Computed values

At the HSE level, triclinic C17H13AgClN3O4S (P-1) shows a calculated least direct gap of 2.76 eV and a calculated band gap with spin-orbit coupling of 2.73 eV.
When WSr2O5 (Pna21) is measured, the band gap is 4.0 eV (powder, UV-vis diffuse reflectance). According to HSE, monoclinic WSr2O5 (C2/c) has a calculated least direct gap of 4.17 eV, a calculated band gap with spin-orbit coupling of 3.82 eV and a calculated least direct gap with spin-orbit coupling of 4.13 eV.
At the HSE level, trigonal Ag2TmGdO4 (P-3m1) (remark: 4f levels left out) shows a calculated least direct gap of 3.82 eV.
At the HSE level, rhombohedral YRb2IO6 (R-3m) shows a calculated least direct gap of 3.96 eV, a calculated band gap with spin-orbit coupling of 3.96 eV and a calculated least direct gap with spin-orbit coupling of 3.96 eV.